Formula  Symmetry  Case  Theory  Calculated direct band gap [eV]  measured
W₂SSeTe₂  P3m1, no. 156  -  HSE06@PBE  1.493  -
rutile TiO₂  P4₂/mnm, no. 136  uniaxially strained by +2.4% along [001], zero transverse strain  GFN1-xTB (tight binding)  1.455  unstrained TiO2 (rutile, P42/mnm): smallest direct gap 3.2 eV
InAlPAs  Pmm2, no. 25  -1.5% (001) biaxial strain  PBE0@PBE  2.304  -
Sn₃HfO₈  P2/m, no. 10  -  HSE06@PBE  3.034  -
Mo₄SSe₃Te₄  Pm, no. 6  -0.8% [010] uniaxial strain  HSE06@PBE  1.394  -
InGaAlAs₃  P3m1, no. 156  -4.5% equibiaxial strain in (0001), other strain components zero  B3LYP  1.263  -
zincblende Si₀.₅Ge₀.₅  -  -  GFN1-xTB (tight binding)  1.857  -
Se  P3121  -  revPBE+D3(BJ)  0.364  smallest direct gap 1.95 eV (at an unstated temperature)
PbWO5  I4mm  -  WC  0.801  -
SrCaTi₂O₆  Cmcm, no. 63  +1% (001) biaxial strain  PBE0  4.194  -
wurtzite CuH  -  +2% equibiaxial strain in (10-10), other strain components zero  GW (G₀W₀@PBEsol)  1.772  -
ordered In₀.₇₅Ga₀.₂₅Te  -  two-dimensional crystal  HSE06@PBE  2.174  -